C12H12Cl4N2O2U (P-1): calculated and measured properties

### Volume
| source | value | notes |
|---|---|---|
| r2SCAN+rVV10 | 12.31 Å³/atom | calculated |
| lab | 12.92 Å³/atom | 298 K, diffraction |